First-principles data

According to HSE06 hybrid DFT, Mg2CdHgSe4 in Pm (+0.5% biaxial strain in the (100) plane) has a calculated lowest direct bandgap of 1.743 eV.
At the HSE06+D3(BJ) level, Hf2SnS2Se4 in P3m1 shows a calculated lowest direct bandgap of 2.140 eV.
According to evGW@r²SCAN, NaAlSe2 in I4/mcm has a calculated lowest direct bandgap of 4.495 eV.
At the DFT-LDA level, Al3P2Bi in P-4m2 shows a calculated lowest direct bandgap of 0.231 eV.
According to MGGAC, Be2SnZn2S5 in Imm2 has a calculated lowest direct bandgap of 0.735 eV.
According to HSE06 hybrid DFT, YSc2GaN4 in Pmm2 (on the lattice of YIn2GaN4) has a calculated lowest direct bandgap of 3.716 eV.
According to WC, CaO2 in Immm (at 10 GPa) has a calculated lowest direct bandgap of 2.412 eV.
According to DFT-LDA, GaAl2P3 in I-4m2 (-1% biaxial strain in the (001) plane) has a calculated lowest direct bandgap of 1.757 eV.
At the r²SCAN+D3(BJ)-ATM level, GaAlS2Se in Cm (+0.5% biaxial strain in the (100) plane) shows a calculated lowest direct bandgap of 2.518 eV.
At the SCAN0 level, Ga3AlAsSb3 in Pmm2 (-2.4% biaxial strain in the (100) plane) shows a calculated lowest direct bandgap of 1.785 eV.
According to r²SCAN+D3(BJ), Na2HOCl in P4mm has a calculated lowest direct bandgap of 4.659 eV.
According to SCAN, ScGa2Al2N5 in R3m (-0.5% biaxial strain in the (0001) plane) has a calculated lowest direct bandgap of 3.011 eV.
At the HSE06 hybrid DFT level, Sr2AsBr in R-3m (+3.6% biaxial strain in the (0001) plane) shows a calculated lowest direct bandgap of 2.067 eV.
According to r2SCAN meta-GGA, Cu2YGaS4 in I-4 (on the lattice of Cu2InGaS4) has a calculated lowest direct bandgap of 1.778 eV.
According to DD-r²SCANH+SOC, Sc4O4I3Br in Cm has a calculated lowest direct bandgap of 3.951 eV.
At the rVV10 level, GeSc4STe6 in P-3m1 shows a calculated lowest direct bandgap of 0.706 eV.
At the HSE06 hybrid DFT level, BaCu2Te2 in P-3m1 shows a calculated lowest direct bandgap of 1.841 eV.
According to rVV10, trigonal Se (-2.25% biaxial strain in the (10-10) plane, other dimensions held) has a calculated lowest direct bandgap of 0.735 eV. Measurements on unstrained Se (P3221) find a smallest direct gap of 1.95 eV (at an unstated temperature).
According to HSE06 hybrid DFT, HfAuIn in F-43m has a calculated lowest direct bandgap of 1.175 eV.
At the vdW-DF3-opt1 level, BeTe in F-43m (+1.2% biaxial strain in the (110) plane) shows a calculated lowest direct bandgap of 3.475 eV. When unstrained BeTe (zinc blende, F-43m) is measured, the smallest direct gap is 4.1 eV (300 K, optical reflection).
According to GGA-PBEsol, Ga2Al2PSb3 in Cm has a calculated lowest direct bandgap of 0.400 eV.
According to HSE06+D3(BJ), Al4Se4BrClI2 in P1 (on the lattice of Al4Te4BrClI2) has a calculated lowest direct bandgap of 2.797 eV.
At the r²SCAN+rVV10 level, Fe2BiSbO8 in Immm (+0.8% uniaxial strain along [100]) shows a calculated lowest direct bandgap of 0.942 eV.
At the DD-RSH-CAM level, HgBe5S3Se3 in P3m1 shows a calculated lowest direct bandgap of 2.771 eV.